First-principles data

DFT-HSE06 run on B20 RuGe in P213, Si substituting for Ru, 1 in 16 finished: calculated maximum gap around the Fermi energy = 0.290 eV, calculated occupied-unoccupied gap = 0.000 eV; vs experiment: undoped RuGe (B20 cubic, P213): band gap = 0.15 eV (ceramic, electrical resistivity)
LC-ωPBE run on chalcopyrite ZnGeP2 in No. 122, Mg dopant on a Zn site, site fraction 1/8 finished: calculated maximum gap around the Fermi energy = 6.291 eV, calculated occupied-unoccupied gap = 6.291 eV; vs experiment: undoped ZnGeP2 (I-42d): band gap = 2.05 eV (experimental pseudodirect gap quoted from Landolt-Börnstein)
GW (G0W0 from r2SCAN) run on rorisite (CaFCl) in No. 129, with +1.2% equibiaxial strain applied parallel to (001) finished: calculated maximum gap around the Fermi energy = 9.145 eV, calculated occupied-unoccupied gap = 9.145 eV
DFT-HSE06 run on monoclinic Ba3NF3 in No. 11, Se dopant on a N site, site fraction 1/4 finished: calculated maximum gap around the Fermi energy = 1.306 eV, calculated occupied-unoccupied gap = 0.276 eV, total spin moment m_s of the cell = 1 Bohr magnetons, highest spin magnetic moment among all atomic sites = 0.029 Bohr magnetons
N12 run on Mg2Zn4S5Te in P3 finished: calculated maximum gap around the Fermi energy = 2.488 eV, calculated occupied-unoccupied gap = 2.488 eV
DD-r2SCANH run on rhombohedral ThOHCl in No. 166 finished: calculated maximum gap around the Fermi energy = 6.208 eV, calculated occupied-unoccupied gap = 6.208 eV
HISS run on monoclinic LaPO4, F dopant on an O site (site 2 of 4), site fraction 1/16 finished: calculated maximum gap around the Fermi energy = 6.131 eV, calculated occupied-unoccupied gap = 1.901 eV, total spin moment m_s of the cell = 1 Bohr magnetons, highest spin magnetic moment among all atomic sites = 0.218 Bohr magnetons; vs experiment: undoped LaPO4 (P21/c): band gap = 8.7 eV
TM run on orthorhombic Mg2Cd3S3Se2 in No. 44, As dopant on a S site (site 2 of 3), site fraction 1/9 finished: calculated maximum gap around the Fermi energy = 1.071 eV, calculated occupied-unoccupied gap = 0.046 eV
DFT-r2SCAN run on trigonal Cd4Zn2S3Te3 in No. 156, neutral Cd interstitial, 36 atoms/cell finished: calculated maximum gap around the Fermi energy = 0.467 eV, calculated occupied-unoccupied gap = 0.467 eV
HSE06+D3(BJ) run on tetragonal GeS2 in No. 137, Se dopant on a Ge site, site fraction 1/8 finished: calculated maximum gap around the Fermi energy = 1.927 eV, calculated occupied-unoccupied gap = 1.927 eV; vs experiment: undoped GeS2 (amorphous): optical gap = 3.07 eV
DFT-r2SCAN run on monoclinic Zn3PBrI2 in No. 6, Cd dopant on a Zn site (site 3 of 3), site fraction 1/12 finished: calculated maximum gap around the Fermi energy = 2.063 eV, calculated occupied-unoccupied gap = 2.063 eV
DFT-PBEsol run on wolframite-type ScTaO4 in P2/c, Ir substituting for Ta, 12.5% Ir finished: calculated maximum gap around the Fermi energy = 2.020 eV, calculated occupied-unoccupied gap = 0.058 eV
PBE0-1/3 run on Zn2STe in P3m1 finished: calculated maximum gap around the Fermi energy = 2.487 eV, calculated occupied-unoccupied gap = 2.487 eV; vs experiment: ZnS0.5Te0.5 (alloy): band gap = 2.36 eV
DFT-HSE06 run on trigonal InGaPSb in No. 156, As dopant on a Sb site, site fraction 1/9 finished: calculated maximum gap around the Fermi energy = 0.686 eV, calculated occupied-unoccupied gap = 0.686 eV
optB88-vdW run on alpha-PbO2-type GeO2, Ta dopant on a Ge site, Ta doping level: 12.5% finished: calculated maximum gap around the Fermi energy = 2.076 eV, calculated occupied-unoccupied gap = 0.000 eV; vs experiment: undoped GeO2 (rutile, P42/mnm): band gap = 4.68 eV (10 K, optical absorption)
DFT-HSE06 run on rhombohedral Cd6ZnS2Se5 in No. 160, In dopant on a Cd site (site 1 of 6), site fraction 1/24 finished: calculated maximum gap around the Fermi energy = 1.153 eV, calculated occupied-unoccupied gap = 0.000 eV
r2SCAN+D3(BJ)-ATM run on trigonal Ba3Hf2ZrO9 in No. 164, N dopant on an O site (next to 1 Hf and 1 Zr), site fraction 1/18 finished: calculated maximum gap around the Fermi energy = 1.675 eV, calculated occupied-unoccupied gap = 0.374 eV
DFT-PBEsol run on M-type GdTaO4, F dopant on an O site (4-fold site), F doping level: 6.25% finished: calculated maximum gap around the Fermi energy = 3.584 eV, calculated occupied-unoccupied gap = 0.000 eV
B3PW91 run on monoclinic Pb3Sn2S3Se2 in No. 8, neutral S antisite on the Se site (next to 3 Pb and 3 Sn), 30 atoms/cell (remark: doubtful: the cells may differ in a second way, such as a distortion that only some of them made, so their differences needn't come from the stated change) finished: calculated maximum gap around the Fermi energy = 0.868 eV, calculated occupied-unoccupied gap = 0.868 eV
HLE16 run on Mg2TiO4 in P4122, Fe substituting for Ti, 1 in 4 (remark: doubtful) finished: calculated maximum gap around the Fermi energy = 1.053 eV
DFT-r2SCAN run on CaVF5 in C2/c (remark: doubtful) finished: calculated maximum gap around the Fermi energy = 3.510 eV
r2SCANh run on monoclinic LaTaO4 in No. 14, Pb dopant on a Ta site, Pb doping level: 25% finished: calculated maximum gap around the Fermi energy = 2.191 eV, calculated occupied-unoccupied gap = 1.405 eV, total spin moment m_s of the cell = 1 Bohr magnetons, highest spin magnetic moment among all atomic sites = 0.447 Bohr magnetons
DFT-HSE06 run on Mg3Zn5O8 in R3m, neutral O vacancy (site 3 of 8), 48-atom cell finished: calculated maximum gap around the Fermi energy = 0.969 eV, calculated occupied-unoccupied gap = 0.895 eV
PBEsol0 run on Sc5In2AlN8 in C222 finished: calculated maximum gap around the Fermi energy = 2.557 eV, calculated occupied-unoccupied gap = 2.557 eV
DFT-r2SCAN run on monoclinic ZnPVO5 in No. 15, neutral P antisite on the vanadium site, 32 atoms/cell (remark: doubtful: the cell's symmetry or starting geometry may have kept it from a lower structure) finished: calculated maximum gap around the Fermi energy = 1.602 eV, calculated occupied-unoccupied gap = 0.450 eV
GW (G0W0 from r2SCAN) run on trigonal KCrS2O8 in No. 147, F dopant on an O site (4-fold site), site fraction 1/24 finished: calculated maximum gap around the Fermi energy = 2.841 eV
DFT-HSE06 run on orthorhombic ordered ZnSe0.125Te0.875 in No. 25, Cu dopant on a Zn site (site 5 of 6), site fraction 1/16 finished: calculated maximum gap around the Fermi energy = 1.726 eV, calculated occupied-unoccupied gap = 0.000 eV
DD-r2SCANH run on monoclinic MgZn2Te3 in No. 4 finished: calculated maximum gap around the Fermi energy = 2.917 eV, calculated occupied-unoccupied gap = 2.917 eV
DFT (LDA) run on PbFCl-type BaFCl, neutral Ba interstitial, 24 atoms/cell (remark: doubtful: a missing or small moment may come from starting with too little spin, or none) finished: calculated maximum gap around the Fermi energy = 4.138 eV, calculated occupied-unoccupied gap = 0.017 eV
DFT-PBEsol run on rhombohedral BaB2PbO6 in No. 148, N dopant on an O site, site fraction 1/24 finished: calculated maximum gap around the Fermi energy = 1.040 eV, calculated occupied-unoccupied gap = 1.040 eV
DFT-HSE06 run on Ga2Al2AsSb3 in Pmm2, neutral Al vacancy, 32-atom cell finished: calculated maximum gap around the Fermi energy = 0.288 eV, calculated occupied-unoccupied gap = 0.000 eV
DFT-r2SCAN run on SiN2 in Pa-3, Zn substituting for Si, 1 in 16 finished: calculated maximum gap around the Fermi energy = 4.605 eV, calculated occupied-unoccupied gap = 0.114 eV